Relaxed structures from a DFT study of diamond (Fd-3m) with Si on 3.12% of the C sites (5.5×10²¹ cm⁻³); periodic array of neutral dopants, at the undoped r2SCAN lattice

They can include metastable forms, forms that only their symmetry keeps from distorting, and reference structures, such as a clean host or a free molecule. Many lattices were held, and may come from another functional.

A doped cell (SiC31), relaxed in r2SCAN on the undoped crystal's lattice:
{"group": "I-43m", "cell": {"a": 7.119}, "sites": [["C", "6b", 0, 0, 0.5], ["C", "8c", 0.1394, 0.1394, 0.8606], ["C", "24g", 0.0022, 0.2538, 0.7462], ["C", "24g", 0.1228, 0.1228, 0.3762], ["Si", "2a", 0, 0, 0]]}
